| Crystal | Symmetry | lab value | Method | Mean atomic volume [Å³/atom] |
|---|---|---|---|---|
| As2Se3 | P-3m1, #164 | As2Se3 (P21/c): volume 25.93 Å³/atom (diffraction) | SevenNet-l3i5+D3(BJ) (machine-learned potential) | 23.1 |